When Ni2ZrTiO6 in R3 is calculated with DFT-HSE06, the max. Γ phonon freq. (computed cell) is 700.5 1/cm, the maximum spin magnetic moment on a single atom is 1.748 μ_B and the enthalpy of mixing ΔH_mix from the R-3 end members NiTiO3 and NiZrO3 is 0.775 meV/atom.
We ran PET-MAD-S 1.6 (machine-learned potential) on Li2LaAlTe4 in P2/m (remark: without LO-TO splitting) and found that its top zone-centre optical mode is 289 1/cm.
We ran DFT-r2SCAN on Cs2PtI2Br2 in Pmm2 and found that its formation energy is -1.35 eV per atom.
When ZrTiCo2Cu2In2 in P-4m2 (+0.8% biaxial strain in the (110) plane) is calculated with DFT-HSE06, the calculated E_g is 0.00 eV.
We ran r²SCAN+SOC on L12 Mn3Ge in Pm-3m (+1.2% uniaxial strain along [001]) and found that its net spin moment is 2.36 μB per atom. In the lab, unstrained Mn3Ge (D0_22, I4/mmm) shows a saturation moment per atom of 0.23 μB (298 K, composition Mn3.4Ge).
We ran HSE06+D3 on TiTeHI in R3m (constrained to the TiSeHI lattice) and found that its calculated lowest direct bandgap is 2.107 eV.
When ZnCd3Al4As4O4 in P1 is calculated with DFT-r2SCAN, the average electron effective mass is 0.15 m_e.
We ran DFT-HSE06 on Mg6HgO7 in R-3m and found that its calculated lowest direct bandgap is 2.677 eV.
We ran DFT-PBEsol on MgZn3Se3Te in Amm2 ((001) plane strained biaxially by +3%, remaining dimensions unchanged) (remark: doubtful) and found that its static relative permittivity is 10.8.
We ran PET-OMAD-S (machine-learned potential) on Pb4S2SeTe in Cm and found that its G_VRH is 23.41 GPa, its Hill Young's modulus E_H is 60.42 GPa, its Hill-averaged Poisson ratio is 0.291, its polycrystalline P-wave velocity is 3.131 km/s, its aggregate shear-wave velocity V_S is 1.701 km/s and its Debye temperature (elastic) is 185.6 K.
When RbIn4 in I4/mmm is calculated with r²SCAN+SOC, the V/N is 30.9 A^3/atom.
We ran DFT-PBEsol on NaAsTe2 in R-3m and found that its ρ is 5.242 g/cc, its average nearest-neighbor distance is 2.966 angstrom, its unit-cell parameter a is 4.151 angstrom, its lattice parameter c is 22.48 angstrom and its mean distance between the tellurium site and the 6 closest atoms is 3.050 angstrom.
We ran vdW-DF3-opt2 on Cd2Sn3O8 in C2/m (at 6 gigapascals) and found that its calculated E_g is 1.30 eV.
We ran DFT (LDA) on BaS3 in P-421m and found that its V/N is 23.0 A^3/atom. Experiment gives BaS3 (P21212) a volume of 24.16 Å³/atom (diffraction).
We ran DFT-HSE06 on kesterite Ag2ZnSiS4 and found that its V/N is 21.1 A^3/atom.
When HfZrO4 in Cmmm (at 9 gigapascals) is calculated with DFT-HSE06, the calculated E_g is 5.34 eV.
When In2S in P-3m1 is calculated with r²SCAN+D3(BJ), the density of electronic states g(E) within roughly 0.2 eV on either side of the Fermi level is 0.287 states/eV per atom and the ⟨v_F⟩ is 8.270 10⁵ m/s.
We ran DFT-r2SCAN on CaMg2SeS2 in Immm and found that its formation energy is -1.84 eV per atom.
When K2TeO4 in I4/mmm is calculated with TASK, the directionally averaged hole effective mass (harmonic mean) is 2.521 m_e.
We ran DFT-PBEsol on Ga5In3Sb8 in P3m1 and found that its incompressibility is 47 GPa.
We ran rVV10 on InSb3SeTe5 in R3m and found that its density of electronic states g(E) within roughly 0.2 eV on either side of the Fermi level is 0.047 states/eV per atom.
We ran DFT-PBEsol on Ta4AuC2P in P-6m2 and found that its incompressibility is 247 GPa.
We ran DSH on CdI2-type SiS2 (+1.5% isotropic strain within the (0001) plane) and found that its calculated E_g is 2.63 eV.
We ran DFT-HSE06 on Ti2Se in P63/mmc (-3.6% isotropic strain within the (0001) plane) and found that its V/N is 16.3 A^3/atom. Experiment gives unstrained Ti2Se (Pnnm) a volume of 16.46 Å³/atom (diffraction).
We ran DFT-HSE06 on Rb2CaCl2I2 in I4/mmm (+2% biaxial strain in the (001) plane, other dimensions held) and found that its calculated E_g is 5.08 eV.
When GeSi5 in Imm2 is calculated with HSE12s, the calculated E_g is 1.08 eV.
When Cu2AuSbSe4 in I-42m is calculated with PET-OMat-S (machine-learned potential), the V/N is 24.7 A^3/atom.
We ran TPSS on Al3PAs2 in I-4m2 (+1% isotropic strain within the (001) plane) and found that its E_strained − E_unstrained is 1.543 meV/atom and its average in-plane stress (tensile positive) is 1.124 GPa.
When CsRbIn2O4 in I-4 is calculated with DFT-r2SCAN, the average ε_∞ is 3.446, the n_avg (long-wavelength limit, mean over directions) is 1.856 and the n_e − n_o is -0.038.
We ran TM on In3Al2N2Sb3 in R3m (remark: doubtful: it includes the strain energy of another functional's geometry) and found that its formation energy is 0.16 eV per atom.
When NbTaS3Te in P3m1 (constrained to the NbVS3Te lattice) is calculated with AM05+SOC, the density of electronic states g(E) within roughly 0.2 eV on either side of the Fermi level is 0.928 states/eV per atom.
We ran DFT-PBEsol on Ti2RuRh in Fm-3m and found that its total EPC strength λ is 0.661 and its electron MFP at 300 K is 3.362 nm.